{"formula": "RbNaAuBi", "sg": "Ama2", "xc": "DFT-r2SCAN", "mean atomic volume [A^3/atom]": 34}
{"formula": "A15 IrNb3", "case": "+0.5% equibiaxial strain in (001)", "xc": "r2SCAN+SOC", "mean atomic volume [A^3/atom]": 17, "experiment": "unstrained IrNb3 (Pm-3n): volume = 16.92 Å³/atom (diffraction)"}
{"formula": "TiNb3Mo2C3", "sg": "P3m1", "xc": "DFT-PBEsol", "mean atomic volume [A^3/atom]": 13}
{"formula": "LaCuZnGa2", "sg": "I-4m2", "xc": "DFT-PBEsol", "mean atomic volume [A^3/atom]": 18}